Calculated properties

Calculations on ordered Sc₀.₅In₀.₅N (space group Pmmn, orthorhombic) with PBEsol yield an atomic volume of 11.9 Å³/atom.
Calculations on indium monoantimonide-IV (space group Cmcm, orthorhombic) with optPBE-vdW yield an atomic volume of 30.2 Å³/atom. In experiments on InSb (F-43m), the volume is 33.98 Å³/atom (diffraction).